Calculated properties

[r2SCAN] TaNbNiAl (space group F4̄3m, cubic): bulk modulus K = 164 GPa
[rSCAN] Ga5N2P2As (space group Imm2), +2% uniaxial strain along [010]: calculated band gap = 0.8 eV
[PBEsol] Ba₃RhC₃N₃ (space group P6₃/m, hexagonal), uniaxial strain ε = -0.8% along [112̄0]: m_e* = 0.74 mₑ
[HSE06] HfZr₂MoN₄ (space group C2, monoclinic): calculated band gap = 0.0 eV
[HSE06] Ag₂InGaSe₄ (space group I4̄, tetragonal): calculated smallest direct gap = 2.246 eV [measured: AgGa0.5In0.5Se2 (alloy, I-42d): band gap 1.4 eV (optical transmission edge)]
[PBEsol] HfV₂C₂ (space group R3̄m, rhombohedral), uniaxial strain ε = -3% along [112̄0]: electronic density of states near the Fermi level (within about 0.2 eV) = 0.379 states/eV per atom, ΔE vs. the undeformed cell = 12.43 meV/atom, σ_uniaxial (tensile > 0) = -12.05 GPa
[r2SCAN] PuGa (space group I4/mmm, tetragonal): enthalpy of formation = -0.6 eV per atom
[r2SCAN+rVV10] C₁₄H₂₄N₂NiO₁₅P₄ (space group C2/c, monoclinic), under an applied pressure of 0.5 GPa: net spin moment = 0.0 μB per atom
[rMS-RPBEl] Si₂H₂Cl₄ (space group P2₁/c, monoclinic) (remark: doubtful: it includes the strain energy of another functional's geometry): enthalpy of formation = -0.7 eV per atom
[PBEsol] Nb₃Mo₂Ru (space group Cmmm, orthorhombic), +0.75% equibiaxial strain in (001): cell volume per atom = 16 A^3/atom
[HSE06] Mo₂Ru₇Co₃ (space group Pm, monoclinic), under +2.25% shear between [100] and [010]: net spin moment = 0.4 μB per atom
[MACE-MPA-0 (machine-learned potential)] Li₂BaGeO₄ (space group I4̄2m, tetragonal): single-crystal elastic constant C44 = 31.33 GPa, ν_VRH = 0.299, aggregate compressional wave velocity V_P = 5.327 km/s, transverse sound velocity v_t of the polycrystalline aggregate = 2.850 km/s, Debye temperature Θ_D from the average sound velocity = 398.1 K
[SCAN+rVV10] tetragonal perovskite strontium hafnate, uniaxial [110] strain of +1.5%, laterally clamped: m_e* = 0.60 mₑ
[r2SCAN] TiPd₂ (space group I4/mmm, tetragonal), uniaxial strain ε = +1.5% along [100]: calculated band gap = 0.0 eV
[GAM] Bi₂TeO₆ (space group Cmce, orthorhombic), ε_biax = -3% in the (100) plane, all other strains zero: ΔE vs. the undeformed cell = 23.48 meV/atom, mean in-plane stress σ_∥ (positive = tensile) = -8.857 GPa
[HSE06] SrAl₂As₂ (space group R3̄m, rhombohedral): calculated smallest direct gap = 1.206 eV